Crystal, Space group, System, expt., Functional, Remark, Calculated bandgap energy [eV]
F4O5Pb3Ti2, "I4/mmm, #139", pressurized to 8 GPa, -, r2SCAN, -, 2.2
CuF6InRb, "P-31m, #162", -, -, HSE06, "doubtful: the run may have ended in a false, metastable or unconverged electronic or spin state", 0.0
Ni6SnSr2, "C2/m, #12", +1% uniaxial deformation along [100], -, HSE06, -, 0.0
CsH4RbSr, "Cmcm, #63", at the lattice parameters of CsRbCaH4, -, r²SCAN0, -, 4.8
AgAu2Pb, "Cmc21, #36", (100)-plane biaxial strain: -1.5%, -, HSE06, -, 0.0
N4RuTi2V, "P-6m2, #187", -, -, HSE06, -, 0.0
F6ZnZr, "R-3, #148", -, -, PBEsol, -, 6.3
Pt2SSe5Ti, "P3m1, #156", (0001)-plane biaxial strain: +3%, -, HSE06+D3(BJ), -, 0.0
Co2GaMn, "P4/mmm, #123", "P4/mmm ordering, 67% unlike pairs", "Co2GaMn (L2_1 full Heusler, Fm-3m): band gap 0 eV (metallic, no gap)", PBEsol, -, 0.0
C6H8As2O4, "P21/c, #14", -, -, M06-SX, -, 0.0
Ca2Cl2HgO2, "C2/m, #12", -, -, PBEsol, -, 3.4
Nb4CrMoB4, P4/m, on the lattice of Nb4CrFeB4, -, HSE06, -, 0.0
CoY, "Cmcm, #63", -3% uniaxial deformation along [100], -, HSE06, -, 0.0
CH3N3O2S, "P-1, #2", "under uniaxial strain of +3% in the [001] direction, other dimensions fixed", -, rVV10, -, 3.8
Au4BaBi4, "I4/m, #87", at the lattice parameters of CaAu4Bi4, -, HSE06, -, 0.0
CuMg4Pd3, "Pmmm, #47", -, -, r²SCAN+D3(BJ)+SOC, -, 0.0
A15 SnV3, "Pm-3n, #223", "(111)-plane biaxial strain: -1.5%, cell clamped out of plane", "unstrained SnV3 (Pm-3n): band gap 0 eV (a metal, no gap)", HSE06, -, 0.0
Sn2TeSe6, P-31m, -, -, HSE06+D3(BJ), -, 0.8
SiSn, P4122, -, -, LDA (VWN), -, 0.0
C3MoSiTi, "P3m1, #156", -, -, PBEsol+DMFT, -, 0.0
FNSr2, "Fd-3m, #227", -, -, HSE06, -, 2.5
Mg3S2Te, "Immm, #71", -, -, HSE06, -, 1.6
Ga2Rh, "Fm-3m, #225", -, -, WC, -, 0.0
CoCu2Sc3, "P4/mmm, #123", at the lattice parameters of Sc3CoAu2, -, PBEsol, -, 0.0
P8S5Se, "C2/m, #12", -, -, HSE06+D3(BJ), -, 0.0
MgInSnPb, P4mm, -, -, WC, -, 0.0
BiCd2GeP3Si, "P1, #1", -, -, TPSSh, -, 1.0
CrAl2, Pnma, spins alternating (010) planes, -, PBEsol, -, 0.0
GaLaZn, "Imm2, #44", -, -, LDA, -, 0.0
Ru8W, "I4/mmm, #139", sheared by +1.5% between the [001] and [110] axes, -, HSE06, -, 0.0
Si2H4O2SSe, Pc, at 1 GPa, -, rVV10, -, 2.9
HfIrO6Sr2, "C2/m, #12", pressurized to 10 GPa, -, PBEsol, -, 0.0